Simulation summary

| compound | space group | observed | method | volume [A^3/atom] |
|---|---|---|---|---|
| BaIrP | P2₁3, No. 198 | - | DFT-r2SCAN | 23 |
| K₂GeAs₂ | P-4m2, No. 115 | K2GeAs2 (Ibam): volume = 30.58 Å³/atom (diffraction) | r2SCAN+rVV10 | 27 |
| Zr₄PtCd | P4/mmm, No. 123 | - | DFT-PBEsol | 21 |
| TaNbSe2Br2 | Pmn21 | - | optB86b-vdW | 22 |